Calculated properties

compound  symmetry  case  experiment  method  remark  result
CrB4  Immm  V substituting for Cr, 25% V  -  RPBE  -  density of states within about 0.4 eV of the Fermi level 0.190 states/eV per atom
GeRu₄Si₃  R3, No. 146  point defect Ge_Si⁰, 32 atoms/cell  -  DFT (PBEsol)  -  mean outward shift of the defect site's first shell of neighbours 0.020 Å; largest shift of a host atom 0.053 Å
α-CTa₂  P3̄m1, No. 164  (112̄0) surface plane, 7.7 Å thin film  -  DFT (LDA)  doubtful: it includes the strain energy of another functional's geometry  surface energy 3.88 J/m2
Be₂CaGe₂  P4/nmm, No. 129  point defect V_Ge⁰ (5-fold site), 30-atom host supercell, chemical potentials taken from the elemental phases  -  MACE-MPA-0 (machine-learned potential)  -  defect formation energy 2.50 eV
GeSiCSn  R3m  (11-20) surface, 9.4 Å film  -  DFT (PBE)  -  surface energy 1.04 J/m2
ferroelectric NNaO₂  -  (010) surface plane, 10.8 Å thin film  -  LAK  -  ionization energy 6.68 eV
AlGaO₆Sc₂  Cm, No. 8  -  -  DFT (PBE)  -  volume 11.3 Å³/atom
Ge₂SSe  Pmc2₁, No. 26  isolated sheet, 3-layer stack  bulk Ge2SSe (alloy, Pnma): smallest direct gap = 1.38 eV (polarised absorption and photoreflectance)  hybrid DFT (HSE06)  -  theoretical smallest direct gap 1.712 eV
MoS₄V  P6̄m2, No. 187  point defect Bi_Mo, on 1 of 4 sublattice sites  -  PBE+D3(BJ)  -  lattice constant a 3.252 Å; lattice constant c 11.62 Å; mean distance from the doped site to its 6 nearest neighbours 2.627 Å; change in volume per atom 5.199 %
Cd3ZnSe4  P3m1  -  -  DFT (PBEsol)  -  lattice constant a 4.214 Å; lattice constant c 13.90 Å; density 5.583 g/cm³; mean distance to the nearest neighbour 2.562 Å; shortest distance between two atoms 2.444 Å
MoSi₆W₂  Fmmm, No. 69  point defect V_Si⁰ (next to 3 Mo, 5 Si and 2 W), 27 atoms/cell  -  DFT (LDA)  -  density of states within about 0.4 eV of the Fermi level 0.350 states/eV per atom
O₂Ti  Pnma, No. 62  point defect V_O⁰ (3-fold site), in the oxygen-rich limit, using a cell of 24 atoms  -  optB88-vdW  doubtful: it includes the strain energy of another functional's geometry  defect formation energy 5.42 eV